Computed values

| Compound | Symmetry | System | Theory | Remark | Result | experiment |
|---|---|---|---|---|---|---|
| NbMoTiVSi4 | Pmm2 | +2.4% biaxial strain in (010), no Poisson relaxation | LDA | - | average DOS within approximately ±0.2 eV of the Fermi level 0.578 states/eV per atom; E_strain 17.34 meV atom⁻¹; average in-plane normal stress (+ tensile, − compressive) 7.617 GPa | - |
| ordered W0.8Mo0.2 | R-3m | - | PBE | - | average DOS within approximately ±0.2 eV of the Fermi level 0.489 states/eV per atom | - |
| Zr2HfSnTe8 | - | sheet, +1.6% biaxial strain in its plane | PBEsol | - | average DOS within approximately ±0.2 eV of the Fermi level 0.326 states/eV per atom | - |
| Sc2B3As5 | Fmm2 | pressurized to 0.5 GPa | rev-vdW-DF2 | - | average DOS within approximately ±0.2 eV of the Fermi level 0.358 states/eV per atom | - |
| InSnO3Br | Pmmm | +2.4% biaxial strain in (001), no Poisson relaxation | PBEsol | doubtful | average DOS within approximately ±0.2 eV of the Fermi level 0.171 states/eV per atom; E_strain 15.70 meV atom⁻¹ | - |
| CoNi4Cu5 | P-6m2 | -2.25% equibiaxial strain in (0001) | PBE | doubtful | average DOS within approximately ±0.2 eV of the Fermi level 1.075 states/eV per atom; E_strain 14.39 meV atom⁻¹; average in-plane normal stress (+ tensile, − compressive) -9.669 GPa | - |
| ReMoO6 | - | 2D sheet | PBEsol | - | average DOS within approximately ±0.2 eV of the Fermi level 0.211 states/eV per atom | - |
| PtTe2 | P-3m1 | pressurized to 3 GPa | PBE+D3(BJ) | - | average DOS within approximately ±0.2 eV of the Fermi level 0.416 states/eV per atom; intraband plasma frequency ωp (isotropic average) 5.276 eV; free-carrier plasma energy in the ab plane 5.555 eV; direction-averaged ρλ 14.70 10⁻¹⁶ Ω m²; ρ0λ within the basal plane 13.70 10⁻¹⁶ Ω m²; ρλ along the c-axis 17.21 10⁻¹⁶ Ω m² | PtTe2 (P-3m1): plasma energy = 3.43 eV (in the basal plane, at 10 K, from infrared reflectivity, on a single crystal) |
| breithauptite (NiSb) | P63/mmc | +2% biaxial strain in (0001), no Poisson relaxation | r2SCAN | - | average DOS within approximately ±0.2 eV of the Fermi level 0.524 states/eV per atom; average vF 5.988 10⁵ m/s; E_strain 11.78 meV atom⁻¹; average in-plane normal stress (+ tensile, − compressive) 5.256 GPa | - |
| CoNi2Cu3Sn2 | Pm | ε_[100] = -3%, uniaxial | PBE | - | average DOS within approximately ±0.2 eV of the Fermi level 0.607 states/eV per atom | - |
| Re2AgIn | P4/mmm | on the lattice of Re2AgAl | r²SCAN+rVV10 | - | average DOS within approximately ±0.2 eV of the Fermi level 0.839 states/eV per atom; average vF 4.151 10⁵ m/s | - |
| ordered Hf0.25Zr0.25Ti0.5N | Cmmm | +4.5% equibiaxial strain in (001) | PBEsol | - | average DOS within approximately ±0.2 eV of the Fermi level 0.462 states/eV per atom | - |
| TaNbCN | R3m | - | PBEsol | - | average DOS within approximately ±0.2 eV of the Fermi level 0.294 states/eV per atom; average vF 7.786 10⁵ m/s; total-energy difference E − E_Pm -29.82 meV atom⁻¹ | - |
| BiRuLa2O6 | R3 | pressurized to 10 GPa | vdW-DF-C09 | - | average DOS within approximately ±0.2 eV of the Fermi level 0.344 states/eV per atom; spin polarisation in the vicinity of the Fermi level -85.52 %; largest single-site spin moment (m_max) 0.709 Bohr magnetons | - |
| Bi2TiAlO6 | P4/mmm | - | LDA | - | average DOS within approximately ±0.2 eV of the Fermi level 0.330 states/eV per atom | - |
| MoAg | Cmmm | - | PBE | - | average DOS within approximately ±0.2 eV of the Fermi level 0.677 states/eV per atom | - |
| Ti2PtZn | P4/mmm | - | SCAN | - | average DOS within approximately ±0.2 eV of the Fermi level 0.915 states/eV per atom; average vF 3.141 10⁵ m/s | - |
| Sn4As3 | R-3m | - | PBEsol | doubtful | average DOS within approximately ±0.2 eV of the Fermi level 0.351 states/eV per atom | - |
| SbTaBi2Cl2 | P-6m2 | - | r2SCAN | - | average DOS within approximately ±0.2 eV of the Fermi level 0.422 states/eV per atom | - |
| fcc Pd | - | - | PBEsol | - | average DOS within approximately ±0.2 eV of the Fermi level 2.152 states/eV per atom; average vF 2.942 10⁵ m/s; Voigt–Reuss–Hill shear modulus 59.10 GPa; isotropic Young's modulus in the Voigt–Reuss–Hill (VRH) scheme 161.7 GPa; single-crystal elastic constant C11 246.9 GPa; single-crystal elastic constant C12 182.0 GPa | shear modulus = 43.6 GPa (fcc, 298 K, annealed), Young's modulus = 121 GPa (isotropic mean value), C11 = 227 GPa (fcc, 300 K), C12 = 176 GPa (single crystal, 300 K) |
| CsGaOSe | Pmm2 | - | PBEsol | - | average DOS within approximately ±0.2 eV of the Fermi level 0.223 states/eV per atom; average vF 3.423 10⁵ m/s | - |
| HfTa2NbC4 | I4/mmm | - | PBE | - | average DOS within approximately ±0.2 eV of the Fermi level 0.286 states/eV per atom | - |
| Fe2PtNi2 | Cm | +1.5% biaxial strain in the (001) plane | PBEsol | - | average DOS within approximately ±0.2 eV of the Fermi level 0.923 states/eV per atom; spin polarisation in the vicinity of the Fermi level -57.83 %; largest single-site spin moment (m_max) 2.679 Bohr magnetons; E_strain 4.608 meV atom⁻¹; average in-plane normal stress (+ tensile, − compressive) 3.886 GPa | - |
| YRu3Si2 | P6/mmm | - | revPBE | doubtful | average DOS within approximately ±0.2 eV of the Fermi level 0.920 states/eV per atom | - |